Calculated properties

Calculations on stannite Cu2ZnGeSe4 (I-42m) with DFT-r2SCAN (remark: without LO-TO splitting) yield an ω_max(Γ) of 264 cm⁻¹.

Calculations on Zr₂GaSb₃ (zirconium gallium antimonide) (P4̄m2) with PET-MAD-S 1.6 (machine-learned potential) (remark: without LO-TO splitting) yield an ω_max(Γ) of 188 cm⁻¹.

Calculations on PbTe (lead telluride) (P6₃/mmc) (-1.6% strain applied along the [112̄0] axis) with DFT-r2SCAN (remark: without LO-TO splitting) yield an ω_max(Γ) of 109 cm⁻¹. As measured, unstrained PbTe (rock salt, Fm-3m) has a highest zone-centre phonon of 18 cm⁻¹ (5 K, optical spectroscopy).

With PET-OMat-S (machine-learned potential), we obtain for the Mn-Fe-Pt compound MnFePt₂ (I4̄m2) (remark: without LO-TO splitting) an ω_max(Γ) of 241 cm⁻¹.

Calculations on Ge₃C (R3m) with GFN1-xTB (tight binding) (remark: without LO-TO splitting) yield an ω_max(Γ) of 510 cm⁻¹.

Calculations on the Y-Pd compound YPd (Cmcm) with MACE-MPA-0 (machine-learned potential) (remark: without LO-TO splitting) yield an ω_max(Γ) of 144 cm⁻¹.

Calculations on CdHg3S2Te2 (R3m) with DFT (LDA) (remark: without LO-TO splitting) yield an ω_max(Γ) of 273 cm⁻¹.

With DFT-HSE06, we obtain for Zr₂CoSi₂ (zirconium cobalt silicide) (Immm) (remark: without LO-TO splitting) an ω_max(Γ) of 416 cm⁻¹.